Calculated properties

We ran r2SCAN+rVV10 on Cs2SSeSiTe (C2/m) and found that its atomic volume is 38 Å3/atom. When CdCo2F8Sr (Cmmm) is calculated with r2SCAN+U, the atomic volume is 14 Å3/atom. We ran r2SCAN+rVV10 on K3Ce2VSe6 (C2/m) and found that its atomic volume is 28 Å3/atom. We ran DFT-r2SCAN on YbNi4Cd (F-43m) and found that its atomic volume is 14 Å3/atom. We ran r2SCAN+rVV10 on K2MgNpSe4 (P2/m) and found that its atomic volume is 28 Å3/atom. We ran r2SCAN+rVV10 on In3Sm2TbTe6 (C2/m) and found that its atomic volume is 34 Å3/atom. When Ge2IrMn (Pmmn) is calculated with DFT-r2SCAN, the atomic volume is 15 Å3/atom. We ran DFT-r2SCAN on FeGe2In3Sc3 (P-62m) and found that its atomic volume is 20 Å3/atom. We ran r2SCAN+rVV10 on rock salt rubidium iodide and found that its atomic volume is 49 Å3/atom. As measured, it has a volume of 49.47 Å³/atom (diffraction). When Cs2KSb2Tl (Ibam) is calculated with r2SCAN+rVV10, the atomic volume is 43 Å3/atom. When AgCu2TiS4 (I-42m) is calculated with DFT-r2SCAN, the atomic volume is 20 Å3/atom. When NpPu4O10 (I4/m) is calculated with r2SCAN+U, the atomic volume is 13 Å3/atom.